First-principles data

With GGA-PBEsol, we obtain for Fe2AlB2 MAB phase (+2.4% biaxial strain in (001), no Poisson relaxation) (remark: doubtful) a strain-induced change in total energy of 17.17 meV per atom.

With rev-vdW-DF2, we obtain for brucite-type H2CoO2 a mean atomic volume of 7.7 Å³/atom.

Calculations on Y2CoMnCSi2 (space group Cm) (-3% uniaxial strain along [001]) with GGA-PBEsol yield a mean atomic volume of 14.8 Å³/atom.

Calculations on Fe6ZnSi (space group R-3m, #166) with r²SCAN yield a formation energy per atom of -0.06 eV/atom.

With HSE, we obtain for RbCrI3 (space group C2/m, #12) (FM) a magnetic moment per atom of 0.80 μB/atom.

With LAK, we obtain for CdI2-type NiO2 (uniaxial strain ∥ [0001]: +3%, transverse dimensions constant) (remark: doubtful) a directional harmonic mean hole mass ⟨1/mh*⟩⁻¹ of 3.727 mₑ.

Calculations on HfMnSe4 (space group C2/m, #12) with r²SCAN+rVV10 yield a formation energy per atom of -1.07 eV/atom.

With MS-B86bl, we obtain for NbPd2Al (space group P63/mmc, #194) a calculated band gap of 0.00 eV.

Calculations on Ta2AuAg (space group Pmma, #51) with GGA-PBEsol yield a mean atomic volume of 17.2 Å³/atom.

Calculations on Nb4TiC3 (space group P63/mmc, #194) (at 4 GPa) with r²SCAN yield a calculated band gap of 0.00 eV.

Calculations on NbZn2In (space group P4/mmm, #123) (at the lattice parameters of NbZn2Al) with PET-MAD-S 1.6 (machine-learned potential) yield a second-order elastic constant C44 of 112.9 GPa, a Poisson's ratio (Voigt–Reuss–Hill average) of 0.286, an isotropic aggregate VP of 5.580 km s⁻¹, a shear sound speed (polycrystalline) of 3.054 km s⁻¹ and a Debye temperature (elastic) of 411.5 K.

Calculations on FeB4 (space group Pnnm, #58) (uniaxial strain ∥ [010]: +2%) with GGA-PBEsol yield a density of states N(E) averaged over approximately EF ± 0.2 eV of 0.349 states/eV per atom, a strain-induced change in total energy of 5.422 meV per atom and a uniaxial tensile stress (negative in compression) of 12.43 GPa.

With GGA-PBEsol, we obtain for ordered Sn0.5GeSi1.5N4 (space group Pm, #6) an average electron effective mass of 0.36 mₑ.

With r²SCAN, we obtain for Ni3AgSn2Sb (space group Cm) (at 16 GPa) a d_max from Ni to its first coordination shell of 2.719 Å and a ΔV/V of -10.51 %.

With r²SCAN, we obtain for InCrFBrCl (space group Pmm2, #25) (non-spin-polarized) an a of 3.858 Å, a length of lattice vector b of 5.145 Å, a c-axis length of 10.27 Å, a calculated density of 4.907 g/cc and an average nearest-neighbor distance ⟨dNN⟩ of 2.427 Å.

Calculations on MnFe2Si (space group Fm-3m, #225) (+1% (001) biaxial strain) with DFT-LDA yield an orbital moment of the most magnetic element of 0.019 μ_B, a strain-induced change in total energy of 0.343 meV per atom and an average in-plane stress (σxx + σyy)/2 (tensile > 0) of 1.384 GPa.

Calculations on Cr4Mo (space group R-3m, #166) with optPBE-vdW yield a formation energy per atom of 0.07 eV/atom.

Calculations on ordered NaIn0.5Ga0.5Te2 (space group Pmm2, #25) with HSE yield a calculated density of 4.244 g/cc and an average nearest-neighbor distance ⟨dNN⟩ of 2.784 Å.

Calculations on C20H14N2S6 (space group P21/c) with r²SCAN+D3(BJ)-ATM yield a mean atomic volume of 11.7 Å³/atom. In experiments on it, the volume is 12.11 Å³/atom (271 K, diffraction).

Calculations on CrPt4Ni3 (space group I4/mmm, #139) (uniaxial strain ∥ [001]: -3.6%) with TM yield a magnetic moment per atom of 0.55 μB/atom.

With r²SCAN, we obtain for L12 Fe3Pt (space group Pm-3m, #221) (uniaxial strain ∥ [110]: +1.5%) a mean atomic volume of 13.0 Å³/atom. In the lab, unstrained Fe3Pt (Pm-3m) shows a volume of 14.49 Å³/atom (diffraction).

Calculations on AuCu2GeTe4 (space group P1, #1) with r²SCAN yield a calculated density of 6.867 g/cc, an average nearest-neighbor distance ⟨dNN⟩ of 2.577 Å, an a of 7.367 Å, a length of lattice vector b of 7.383 Å and a c-axis length of 8.539 Å.

With HSE, we obtain for a 2D sheet of ordered MoSSe0.5Te0.5 (in-plane strain: +0.8%, biaxial) a calculated band gap of 1.82 eV.

Calculations on Ni3Pt5Si4 (space group C2, #5) with PET-OMat-S (machine-learned potential) yield a Debye temperature (elastic) of 275.9 K.